Calculated properties

[PET-OMat-S (machine-learned potential)] Li4IClBr2 (space group I-4): volume = 26 Å³/atom
[HSE06 hybrid DFT] ordered SrCaMgAs₀.₅P₁.₅ (space group No. 8): energy of formation = -1.2 eV/atom
[DFT (PBEsol)] YCo₂SiAs (space group No. 107), on the lattice of YCo2SiP: net moment = 0.1 μB/atom
[DD-RSH-CAM] ordered Mg₀.₅Cd₀.₅Se (space group No. 122): calculated smallest direct gap = 3.109 eV
[HISS] ordered Ge₀.₂₅Si₀.₇₅C (space group No. 115): calculated band gap = 2.7 eV
[BEEF-vdW] MoVS2Se2 (space group P3m1): lowest optical phonon at the zone centre (negative if imaginary) = 15.53 cm⁻¹
[DFT (PBEsol)] Cs2Sr2PBi (space group P4mm), +1.5% biaxial strain in the (100) plane: energy relative to the unstrained cell = 2.173 meV/atom, mean in-plane stress, positive in tension = 0.535 GPa
[DFT (PBEsol)] Sr₂MgAl₃ (space group No. 8): density of states within about 0.4 eV of the Fermi level = 0.492 states/eV per atom, shear modulus (Hill average) = 26.90 GPa, Young's modulus (Hill average) = 66.18 GPa, highest zone-centre vibration of the computed cell = 282.6 cm⁻¹, Poisson's ratio (Hill average) = 0.230, longitudinal speed of sound in a polycrystal = 5.075 km/s
[r2SCAN+SOC] 1T-TaTe₂ (space group No. 164): density of states within about 0.2 eV of the Fermi level = 0.635 states/eV per atom
[MEAM (force field)] V₈Pd (space group No. 139), at 3 GPa (remark: without LO-TO splitting): top optical phonon = 269 cm-1
[BEEF-vdW] In₃AsS₂Se₄ (space group No. 8): mean electron mass = 0.30 m_e
[r2SCAN meta-GGA] Sc₂TiCo₃ (space group No. 10) (remark: doubtful): density of states within about 0.4 eV of the Fermi level = 0.385 states/eV per atom, spin polarisation near the Fermi level = 43.89 %, largest spin moment on one atom = 1.220 μB
[PET-MAD-S 1.6 (machine-learned potential)] NbZrTa₂Si₂ (space group No. 42): shear modulus (Hill average) = 101.6 GPa, Young's modulus (Hill average) = 251.7 GPa, Poisson's ratio (Hill average) = 0.238, longitudinal speed of sound in a polycrystal = 5.460 km/s, transverse speed of sound in a polycrystal = 3.201 km/s, elastic Debye temperature = 412.5 K
[OFR2] Zn₄OTeS₂ (space group No. 111): volume = 19 Å³/atom
[r2SCAN+SOC] SrYAgSe₃ (space group No. 63): volume = 26 Å³/atom
[PET-OMat-S (machine-learned potential)] VMnGa (space group No. 107), +1.5% uniaxial strain along [001]: energy relative to the unstrained cell = 1.104 meV/atom, uniaxial stress, positive in tension = 1.870 GPa
[DFT (PBEsol)] CaF₂ (space group No. 225), +2% uniaxial strain along [110], other dimensions held (remark: without LO-TO splitting): top optical phonon = 315 cm-1; vs lab value: unstrained CaF2 (fluorite, Fm-3m): highest zone-centre phonon = 320 cm⁻¹ (Raman spectroscopy)
[DFT-LDA] AgHg₂AlO₄ (space group No. 121): calculated band gap = 0.0 eV
[DD-RSH-CAM] ordered Sc₀.₅In₀.₅N (space group No. 141), at 10 GPa: calculated smallest direct gap = 3.136 eV
[HSE06 hybrid DFT] LaSc₂AlN₄ (space group No. 47), on the lattice of YSc2AlN4: lowest optical phonon at the zone centre (negative if imaginary) = -492.0 cm⁻¹
[r2SCAN+SOC] Ba₂ScO₃F (space group No. 129), -1.6% uniaxial strain along [001]: energy relative to the unstrained cell = 1.438 meV/atom, uniaxial stress, positive in tension = -1.764 GPa
[vdW-DF] Ge5C (space group P3m1): volume = 22 Å³/atom
[r2SCAN meta-GGA] MnFe (space group No. 187): calculated band gap = 0.0 eV
[vdW-DF3-opt1] Ti₄PAsBiSb (space group No. 10), +3% biaxial strain in the (001) plane: density of states within about 0.2 eV of the Fermi level = 0.639 states/eV per atom, energy relative to the unstrained cell = 15.66 meV/atom, mean in-plane stress, positive in tension = 4.417 GPa
[HSE06 hybrid DFT] Pb3SeTe2 (space group Immm), on the lattice of Ba3SeTe2: calculated smallest direct gap = 1.377 eV
[DFT (PBEsol)] K₂HfF₄BrCl (space group No. 8), at 1.5 GPa (remark: without LO-TO splitting): top optical phonon = 574 cm-1
[r2SCAN+D3(BJ)-ATM] LuCuO₂ (space group No. 194), -1.5% biaxial strain in the (10-10) plane, other dimensions held: lowest optical phonon at the zone centre (negative if imaginary) = 17.52 cm⁻¹, mean electronic relative permittivity = 4.899, long-wavelength refractive index (mean over directions) = 2.213
[r2SCAN meta-GGA] Mg₃Sc₃Pt₂ (space group No. 189): volume = 20 Å³/atom
[DFT (PBEsol)] Y₂Ru₃Ni (space group No. 166), on the lattice of Sc2Ru3Ni: density of states within about 0.2 eV of the Fermi level = 0.613 states/eV per atom, Drude plasma energy (mean over directions) = 3.641 eV, Drude plasma energy (in the basal plane) = 4.258 eV, Drude plasma energy (along c) = 1.873 eV, resistivity times mean free path, ρλ (mean over directions) = 16.88 10⁻¹⁶ Ω m², resistivity times mean free path, ρλ (in the basal plane) = 12.43 10⁻¹⁶ Ω m²
[GFN1-xTB (tight binding)] SiGeC2 (space group P-4m2): volume = 12 Å³/atom
[rVV10] ordered GaAlTe₁.₅S₁.₅ (space group No. 8): energy of formation = -0.6 eV/atom
[DFT-LDA] Fe (space group No. 225), at 5 GPa (remark: doubtful): elastic constant C44 = 289.6 GPa, Poisson's ratio (Hill average) = 0.263, longitudinal speed of sound in a polycrystal = 8.110 km/s, transverse speed of sound in a polycrystal = 4.601 km/s, elastic Debye temperature = 719.4 K; vs lab value: Fe (Im-3m) at ambient pressure: Poisson's ratio = 0.28 (welded), longitudinal speed of sound = 5.85 km/s (293 K, isotropic solid), Debye temperature = 453 K (calorimetric, heat capacity Debye fit); Fe (bcc, Im-3m) at ambient pressure: transverse speed of sound = 3.25 km/s (298 K)